Relaxed structures from a DFT study of Be on C's site in C (Fd-3m)

They can include metastable forms, forms that only their symmetry keeps from distorting, and reference structures, such as a clean host or a free molecule. Many lattices were held, and may come from another functional.

A supercell with the defect (1 Be and 63 C atoms, charge +1, net moment 3 μB), relaxed in r2SCAN:
64
Lattice="0 0 7.1222 0 -7.1222 0 7.1222 0 0" pbc="T T T"
Be 0.445 -6.677 0.445
C 4.006 -6.677 0.445
C 2.232 -4.89 0.444
C 5.781 -4.89 0.446
C 0.445 -3.116 0.445
C 4.006 -3.116 0.445
C 2.232 -1.342 0.446
C 5.781 -1.342 0.444
C 3.118 -5.789 1.333
C 1.334 -4.004 1.333
C 4.885 -3.995 1.341
C 3.128 -2.237 1.341
C 6.679 -2.228 1.333
C 4.895 -0.443 1.333
C 6.588 -5.698 1.425
C 1.425 -0.534 1.424
C 2.232 -6.678 2.232
C 5.781 -6.676 2.232
C 0.445 -4.89 2.232
C 4.005 -4.896 2.226
C 2.226 -3.118 2.226
C 5.787 -3.114 2.226
C 0.446 -1.342 2.232
C 4.008 -1.336 2.226
C 1.334 -5.789 3.118
C 4.885 -5.781 3.128
C 3.116 -4.007 3.115
C 6.672 -3.995 3.128
C 1.341 -2.237 3.128
C 4.897 -2.225 3.115
C 3.128 -0.451 3.128
C 6.679 -0.443 3.118
C 0.445 -6.677 4.006
C 4.006 -6.677 4.006
C 2.226 -4.896 4.005
C 5.787 -4.896 4.008
C 0.445 -3.116 4.006
C 4.006 -3.116 4.006
C 2.226 -1.336 4.008
C 5.787 -1.336 4.005
C 3.128 -5.781 4.885
C 6.679 -5.789 4.894
C 1.341 -3.995 4.885
C 4.897 -4.007 4.897
C 3.116 -2.225 4.897
C 6.672 -2.237 4.885
C 4.885 -0.451 4.885
C 1.334 -0.443 4.894
C 2.232 -6.676 5.781
C 5.781 -6.678 5.781
C 0.446 -4.89 5.781
C 4.008 -4.896 5.787
C 2.226 -3.114 5.787
C 5.787 -3.118 5.787
C 0.445 -1.342 5.781
C 4.005 -1.336 5.787
C 1.425 -5.698 6.588
C 6.588 -0.534 6.588
C 4.895 -5.789 6.679
C 3.128 -3.995 6.672
C 6.679 -4.004 6.679
C 1.334 -2.228 6.679
C 4.885 -2.237 6.672
C 3.118 -0.443 6.679

A supercell with the defect (1 Be and 215 C atoms, charge +1, net moment 3 μB), relaxed in r2SCAN:
216
Lattice="0 0 10.6834 0 -10.6834 0 10.6834 0 0" pbc="T T T"
Be 0.459 -10.252 0.432
C 4.007 -10.238 0.445
C 7.565 -10.239 0.445
C 5.787 -8.457 0.445
C 9.342 -8.451 0.445
C 2.234 -8.448 0.441
C 0.445 -6.675 0.445
C 4.012 -6.671 0.446
C 7.562 -6.672 0.444
C 2.227 -4.896 0.445
C 5.787 -4.897 0.446
C 9.347 -4.896 0.445
C 0.445 -3.117 0.445
C 4.012 -3.121 0.445
C 7.561 -3.122 0.446
C 5.786 -1.336 0.445
C 9.338 -1.344 0.441
C 2.232 -1.342 0.451
C 3.12 -9.35 1.334
C 6.675 -9.347 1.336
C 1.335 -7.563 1.333
C 4.898 -7.566 1.335
C 8.442 -7.552 1.341
C 3.117 -5.786 1.335
C 6.674 -5.784 1.336
C 10.238 -5.785 1.336
C 1.336 -4.008 1.336
C 4.9 -4.009 1.336
C 8.456 -4.007 1.335
C 3.132 -2.242 1.341
C 6.676 -2.227 1.335
C 10.24 -2.23 1.334
C 4.899 -0.446 1.336
C 8.453 -0.445 1.333
C 10.148 -9.258 1.425
C 1.417 -0.527 1.423
C 2.234 -10.242 2.236
C 5.787 -10.238 2.226
C 9.342 -10.238 2.232
C 0.445 -8.451 2.232
C 4.007 -8.457 2.226
C 7.563 -8.456 2.227
C 2.226 -6.676 2.226
C 5.786 -6.676 2.227
C 9.346 -6.673 2.227
C 0.445 -4.896 2.226
C 4.008 -4.897 2.227
C 7.566 -4.896 2.227
C 2.228 -3.12 2.228
C 5.787 -3.117 2.227
C 9.348 -3.117 2.226
C 0.449 -1.344 2.236
C 4.01 -1.337 2.228
C 7.566 -1.336 2.226
C 1.335 -9.351 3.12
C 4.898 -9.348 3.117
C 8.442 -9.342 3.132
C 3.115 -7.569 3.115
C 6.674 -7.565 3.118
C 10.232 -7.552 3.132
C 1.336 -5.786 3.117
C 4.896 -5.787 3.116
C 8.455 -5.783 3.118
C 3.119 -4.01 3.119
C 6.678 -4.006 3.116
C 10.238 -4.007 3.117
C 1.342 -2.243 3.133
C 4.901 -2.229 3.119
C 8.459 -2.225 3.115
C 3.133 -0.452 3.133
C 6.676 -0.445 3.117
C 10.241 -0.445 3.12
C 0.445 -10.239 4.008
C 4.012 -10.237 4.012
C 7.562 -10.239 4.011
C 2.226 -8.457 4.007
C 5.786 -8.457 4.007
C 9.346 -8.456 4.01
C 0.446 -6.672 4.011
C 4.006 -6.677 4.006
C 7.567 -6.677 4.007
C 2.226 -4.897 4.007
C 5.787 -4.896 4.007
C 9.347 -4.896 4.007
C 0.444 -3.122 4.012
C 4.007 -3.116 4.007
C 7.567 -3.116 4.006
C 2.228 -1.337 4.011
C 5.788 -1.336 4.007
C 9.348 -1.336 4.007
C 3.117 -9.348 4.898
C 6.674 -9.347 4.899
C 10.238 -9.347 4.899
C 1.336 -7.566 4.897
C 4.896 -7.567 4.896
C 8.455 -7.565 4.9
C 3.117 -5.787 4.896
C 6.677 -5.786 4.897
C 10.237 -5.784 4.899
C 1.338 -4.009 4.9
C 4.898 -4.008 4.897
C 8.457 -4.006 4.896
C 3.119 -2.229 4.901
C 6.678 -2.227 4.896
C 10.238 -2.227 4.898
C 1.336 -0.446 4.899
C 4.9 -0.447 4.9
C 8.457 -0.445 4.897
C 2.227 -10.238 5.787
C 5.787 -10.237 5.787
C 9.347 -10.238 5.787
C 0.445 -8.457 5.787
C 4.008 -8.457 5.786
C 7.566 -8.457 5.787
C 2.226 -6.676 5.786
C 5.787 -6.677 5.787
C 9.347 -6.676 5.787
C 0.444 -4.897 5.787
C 4.006 -4.896 5.787
C 7.567 -4.896 5.787
C 2.226 -3.117 5.788
C 5.786 -3.116 5.787
C 9.347 -3.117 5.786
C 0.445 -1.336 5.787
C 4.007 -1.336 5.788
C 7.566 -1.336 5.786
C 1.336 -9.347 6.675
C 4.9 -9.347 6.674
C 8.456 -9.348 6.676
C 3.119 -7.565 6.673
C 6.678 -7.567 6.677
C 10.238 -7.566 6.676
C 1.338 -5.783 6.674
C 4.898 -5.786 6.676
C 8.457 -5.787 6.677
C 3.117 -4.006 6.678
C 6.676 -4.008 6.676
C 10.237 -4.009 6.674
C 1.335 -2.226 6.677
C 4.896 -2.227 6.678
C 8.455 -2.229 6.673
C 3.117 -0.445 6.677
C 6.674 -0.447 6.674
C 10.237 -0.446 6.675
C 0.445 -10.238 7.567
C 4.012 -10.238 7.562
C 7.561 -10.237 7.561
C 2.228 -8.455 7.563
C 5.787 -8.457 7.566
C 9.348 -8.457 7.567
C 0.444 -6.671 7.561
C 4.007 -6.676 7.567
C 7.567 -6.677 7.567
C 2.226 -4.895 7.566
C 5.786 -4.896 7.568
C 9.347 -4.897 7.566
C 0.445 -3.121 7.562
C 4.006 -3.115 7.568
C 7.566 -3.116 7.567
C 2.225 -1.335 7.568
C 5.786 -1.336 7.566
C 9.346 -1.337 7.563
C 3.132 -9.342 8.442
C 1.342 -7.551 8.441
C 10.233 -2.242 8.442
C 8.441 -0.452 8.441
C 6.676 -9.348 8.457
C 10.24 -9.35 8.453
C 4.901 -7.565 8.454
C 8.459 -7.569 8.459
C 3.119 -5.782 8.455
C 6.678 -5.787 8.456
C 10.238 -5.786 8.457
C 1.335 -4.007 8.457
C 4.896 -4.006 8.457
C 8.455 -4.01 8.454
C 3.114 -2.224 8.459
C 6.673 -2.229 8.455
C 1.333 -0.443 8.455
C 4.897 -0.445 8.457
C 2.232 -10.232 9.341
C 5.786 -10.238 9.347
C 9.338 -10.242 9.339
C 4.01 -8.455 9.346
C 7.566 -8.457 9.348
C 0.449 -8.448 9.339
C 2.228 -6.672 9.346
C 5.788 -6.676 9.347
C 9.348 -6.676 9.348
C 0.445 -4.896 9.347
C 4.007 -4.895 9.348
C 7.566 -4.897 9.347
C 2.225 -3.116 9.348
C 5.786 -3.117 9.348
C 9.346 -3.12 9.346
C 0.439 -1.342 9.341
C 4.006 -1.335 9.348
C 7.562 -1.337 9.346
C 8.453 -9.351 10.239
C 1.417 -9.261 10.157
C 4.899 -9.347 10.238
C 3.133 -7.551 10.232
C 6.676 -7.566 10.238
C 10.241 -7.563 10.239
C 1.336 -5.784 10.237
C 4.9 -5.783 10.236
C 8.457 -5.786 10.238
C 3.117 -4.007 10.238
C 6.674 -4.009 10.236
C 10.237 -4.008 10.238
C 1.333 -2.229 10.241
C 4.897 -2.226 10.238
C 8.441 -2.243 10.232
C 10.151 -0.527 10.157
C 3.119 -0.443 10.241
C 6.675 -0.446 10.237

A supercell with the defect (1 Be and 63 C atoms, charge +1, net moment 3 μB), relaxed in HSE06 with r2SCAN's correction to the forces for the k-mesh:
64
Lattice="0 0 7.0868 0 -7.0868 0 7.0868 0 0" pbc="T T T"
Be 0.441 -6.642 0.445
C 3.987 -6.645 0.442
C 2.222 -4.866 0.443
C 5.751 -4.865 0.442
C 0.444 -3.102 0.442
C 3.987 -3.101 0.442
C 2.223 -1.337 0.441
C 5.752 -1.337 0.443
C 3.102 -5.759 1.328
C 1.326 -3.983 1.328
C 4.86 -3.974 1.335
C 3.111 -2.225 1.335
C 6.645 -2.216 1.328
C 4.869 -0.44 1.328
C 6.552 -5.666 1.421
C 1.422 -0.536 1.423
C 2.222 -6.643 2.221
C 5.751 -6.645 2.221
C 0.444 -4.865 2.221
C 3.986 -4.873 2.214
C 2.216 -3.103 2.214
C 5.759 -3.1 2.214
C 0.443 -1.337 2.221
C 3.989 -1.33 2.214
C 1.326 -5.759 3.104
C 4.86 -5.752 3.113
C 3.099 -3.986 3.101
C 6.638 -3.974 3.113
C 1.333 -2.225 3.113
C 4.872 -2.213 3.101
C 3.111 -0.447 3.113
C 6.644 -0.44 3.104
C 0.444 -6.645 3.985
C 3.987 -6.645 3.985
C 2.216 -4.873 3.984
C 5.759 -4.873 3.987
C 0.444 -3.101 3.985
C 3.987 -3.102 3.985
C 2.216 -1.33 3.987
C 5.759 -1.33 3.984
C 3.111 -5.752 4.861
C 6.645 -5.759 4.871
C 1.333 -3.974 4.862
C 4.872 -3.986 4.874
C 3.099 -2.213 4.873
C 6.638 -2.225 4.861
C 1.326 -0.44 4.87
C 4.86 -0.447 4.862
C 2.223 -6.646 5.749
C 0.445 -1.337 5.749
C 5.752 -6.643 5.75
C 0.443 -4.866 5.75
C 3.989 -4.873 5.757
C 2.216 -3.1 5.757
C 5.759 -3.103 5.757
C 3.986 -1.33 5.757
C 4.869 -5.759 6.647
C 1.422 -5.664 6.551
C 3.111 -3.974 6.639
C 6.644 -3.983 6.647
C 1.326 -2.216 6.646
C 4.86 -2.225 6.639
C 6.55 -0.536 6.551
C 3.102 -0.44 6.646

A supercell with the defect (1 Be and 63 C atoms, charge +1, net moment 3 μB), relaxed in PBEsol with r2SCAN's correction to the forces for the k-mesh:
64
Lattice="0 0 7.1099 0 -7.1099 0 7.1099 0 0" pbc="T T T"
Be 0.448 -6.67 0.44
C 4 -6.666 0.444
C 2.229 -4.882 0.444
C 5.773 -4.884 0.445
C 0.445 -3.111 0.444
C 4 -3.111 0.444
C 2.228 -1.34 0.443
C 5.771 -1.34 0.444
C 3.112 -5.778 1.332
C 1.33 -3.996 1.333
C 4.876 -3.987 1.339
C 3.121 -2.232 1.34
C 6.666 -2.223 1.332
C 4.885 -0.441 1.333
C 6.583 -5.694 1.416
C 1.423 -0.534 1.427
C 2.229 -6.666 2.228
C 5.773 -6.665 2.226
C 0.444 -4.884 2.226
C 4 -4.889 2.221
C 2.222 -3.112 2.221
C 5.778 -3.111 2.221
C 0.445 -1.34 2.228
C 4.001 -1.334 2.221
C 1.33 -5.777 3.114
C 4.876 -5.771 3.123
C 3.109 -3.999 3.111
C 6.66 -3.987 3.123
C 1.337 -2.233 3.124
C 4.888 -2.22 3.111
C 3.121 -0.448 3.124
C 6.666 -0.441 3.114
C 0.445 -6.666 3.999
C 4 -6.666 3.999
C 2.222 -4.889 3.997
C 5.778 -4.889 3.999
C 0.445 -3.111 3.999
C 4 -3.112 3.998
C 2.222 -1.334 4
C 5.777 -1.334 3.997
C 3.121 -5.77 4.877
C 6.666 -5.778 4.887
C 1.337 -3.986 4.877
C 4.888 -3.999 4.89
C 3.109 -2.22 4.89
C 6.659 -2.232 4.877
C 1.33 -0.441 4.887
C 4.875 -0.448 4.877
C 2.228 -6.667 5.77
C 5.771 -6.666 5.77
C 0.445 -4.882 5.77
C 4.001 -4.889 5.776
C 2.222 -3.11 5.776
C 5.777 -3.112 5.776
C 0.446 -1.34 5.77
C 3.999 -1.334 5.776
C 1.423 -5.683 6.576
C 6.572 -0.534 6.576
C 4.885 -5.777 6.669
C 3.121 -3.986 6.662
C 6.666 -3.996 6.669
C 1.33 -2.223 6.669
C 4.875 -2.233 6.662
C 3.111 -0.441 6.669
